Simulation summary

F6NbSn (No. 64) by r2SCAN+rVV10 => mean atomic volume 13.3 Å3/atom
NaTi2Se3 (P63/mmc), (10-12) surface by r²SCAN => workfunction 4.15 eV
thiospinel copper cobalt sulfide, double counting: fixed, kelvin: 600 by PBEsol+DMFT at 600 K with a fixed double counting, paramagnetic => gap in the paramagnetic DMFT spectral function 0.0 eV, m*/m_DFT from DMFT 1.10, DMFT electronic specific heat coefficient per formula unit 11.8 mJ/(mol K²), largest long-lived local moment along one axis in paramagnetic DMFT 0.10 μ_B, largest instantaneous local magnetic moment along one axis from DMFT 1.31 μ_B; vs lab value: CuCo2S4 (Fd-3m): band gap = 0 eV (a metal, no gap)
spinel Co3Se4 (Fd-3m), double counting: fixed, bands: r2scan, kelvin: 600 by r2SCAN+DMFT at 600 K with no U on the anions and a fixed double counting => magnetic-ion share of the DMFT DOS at the gap edge where that share is smaller (0 if gapless or if a wide band sets the gap) 0.00 %
chromium diphosphide (No. 58) by the learned potential PET-OMATPES, at its own relaxed structure and not DFT's => MLIP-relaxed volume 14.90 Å3/atom, MLFF-predicted E_form after MLFF relaxation -0.421 eV atom⁻¹, ML-potential decomposition energy (negative if stable, all structures relaxed with the same potential) 44 meV/atom
C2Ni2O12Si3 (No. 12) by HSE => mean AM spin splitting at the HSE06 level 0.070 eV
Au2ISb (No. 12) by PET-MAD, harmonic, on a structure that the potential relaxed and DFT didn't => lowest zone-center optical phonon frequency (MLIP, imaginary shown as negative) 2 1/cm, maximum phonon frequency at Γ from a machine-learned interatomic potential (no NAC) 175 1/cm, lowest cell-doubling zone-boundary phonon frequency (MLIP, imaginary modes shown as negative) 1 1/cm, wavenumber of the largest imaginary mode from a machine-learned force field (written as negative, 0 if absent) 0 1/cm, highest phonon frequency from a machine-learned interatomic potential 180 1/cm, ⟨ωph⟩ (ML potential) 80 1/cm
In3O6Sc (No. 13) by r²SCAN => mean atomic volume 12.8 Å3/atom
AlNb2Ir2Te7 (Pmn21), no spin by r2SCAN+rVV10 => formation energy from the elements -0.46 eV atom⁻¹
K2NiO3 (No. 15) by r²SCAN => K0 60 GPa
CNiV (No. 131) by r²SCAN => largest local moment 0.52 μ_B, saturation magnetisation μ_0M_s 0.00 T, Fermi-level spin polarization magnitude 0.00 %, min(E_non-FM) − EFM -5 meV per magnetic atom
Bi2Mn2Pd (No. 12) by r2SCAN+rVV10 => formation energy from the elements 0.04 eV atom⁻¹
Cu2S4Zn3 (No. 92) by r2SCAN+rVV10 => formation energy from the elements -0.68 eV atom⁻¹
Ag3ZnO2 (Pc) by r²SCAN => calculated VBM–CBM gap 0.00 eV
As9Ga6Li (No. 216) by r²SCAN => mean atomic volume 22.9 Å3/atom
AsFeOSr (No. 119) by r²SCAN => mean atomic volume 17.9 Å3/atom